DFT results

Crystal & Space group & Method & Remark & Result & experimental value \\
\hline
monoclinic Cs$_2$Cd$_3$Br$_8$ & C2/m & r2SCAN+rVV10 & - & calculated min. direct gap 3.54 eV & - \\
C10H8AgN3O2 & P2/c & HSE06 & - & calculated min. direct gap 2.34 eV; calculated E$_g$^SOC 2.16 eV & - \\
orthorhombic CdSeO$_4$ & Pmn2$_1$ & HSE06 & - & calculated min. direct gap 4.35 eV; calculated E$_g$^SOC 4.23 eV & - \\
orthorhombic PuTaN$_3$ & Pnma & HSE06 & - & calculated min. direct gap 1.44 eV & - \\
3R-MoTe2 & R3m & GW (G0W0 from r2SCAN) & - & calculated min. direct gap 1.35 eV; renormalisation factor Z at the valence-band maximum 0.73; quasiparticle residue at the bottom of the conduction band 0.74; calculated E$_g$^SOC 1.08 eV; calculated lowest direct energy gap with spin–orbit effects 1.22 eV & MoTe2 (P63/mmc): smallest direct gap = 1.06 eV (spectroscopic ellipsometry); MoTe2 (phase not stated): band gap = 1.0 eV (layer-type structure) \\
tetragonal UNp$_4$S$_{10}$ & I4/m & HSE06 & - & calculated min. direct gap 1.99 eV & - \\
tetragonal NdMnPO & P4/nmm & HSE06 & 4f levels left out & calculated min. direct gap 1.86 eV & - \\
MgZnZrO4 & Imma & HSE06 & - & calculated min. direct gap 4.91 eV; calculated E$_g$^SOC 4.91 eV & - \\
tetragonal CeMnPuO$_6$ & P4$_2$nm & HSE06 & - & calculated min. direct gap 2.28 eV & - \\
rhombohedral PdPtF$_6$ & R-3 & GW (G0W0 from r2SCAN) & - & calculated min. direct gap 3.74 eV; VBM splitting between the two spin channels 0.27 eV; absolute energy difference between the majority- and minority-spin CBMs 1.02 eV; renormalisation factor Z at the valence-band maximum 0.71; quasiparticle residue at the bottom of the conduction band 0.70 & - \\
orthorhombic ErCuS$_2$ & Pnma & r2SCAN & 4f levels left out & calculated min. direct gap 1.99 eV & - \\
monoclinic Tl$_2$BrF$_3$ & C2/m & HSE06 & - & calculated min. direct gap 2.83 eV; calculated E$_g$^SOC 2.65 eV; calculated lowest direct energy gap with spin–orbit effects 2.78 eV & - \\
trigonal NaLi$_2$CeSb$_2$ & P-3m1 & HSE06 & - & calculated min. direct gap 0.88 eV & - \\
monoclinic KPaBr$_5$ & C2/c & r2SCAN+rVV10 & - & calculated min. direct gap 1.09 eV; calculated E$_g$^SOC 0.87 eV & - \\
monoclinic RbCr$_3$O$_8$ & C2/m & HSE06 & - & calculated min. direct gap 3.25 eV & - \\
orthorhombic La$_2$Al$_4$O$_9$ & Pbam & HSE06 & - & calculated min. direct gap 5.35 eV; calculated E$_g$^SOC 5.30 eV & - \\
orthorhombic USeS & Pnma & HSE06 & - & calculated min. direct gap 0.54 eV & - \\
rhombohedral ZnNiTi(PO$_4$)$_3$ & R3c & HSE06 & - & calculated min. direct gap 0.86 eV & - \\
triclinic YMnW$_2$O$_8$ & P1 & HSE06 & - & calculated min. direct gap 1.75 eV & - \\
orthorhombic BaAg$_2$TiO$_4$ & I222 & r2SCAN & - & calculated min. direct gap 2.24 eV & - \\
rhombohedral AcSc(BO$_3$)$_2$ & R-3 & HSE06 & - & calculated min. direct gap 6.82 eV; calculated E$_g$^SOC 6.80 eV; calculated lowest direct energy gap with spin–orbit effects 6.80 eV & - \\
cubic Cs$_2$KAmCl$_6$ & Fm-3m & HSE06 & - & calculated min. direct gap 3.20 eV & - \\
CdZnAsBr & R3m & HSE06 & - & calculated min. direct gap 0.37 eV; calculated E$_g$^SOC 0.26 eV; calculated lowest direct energy gap with spin–orbit effects 0.26 eV & - \\
hexagonal ZnWN$_2$ & P6$_3$mc & HSE06 & - & calculated min. direct gap 1.92 eV; calculated E$_g$^SOC 0.35 eV; calculated lowest direct energy gap with spin–orbit effects 1.85 eV & - \\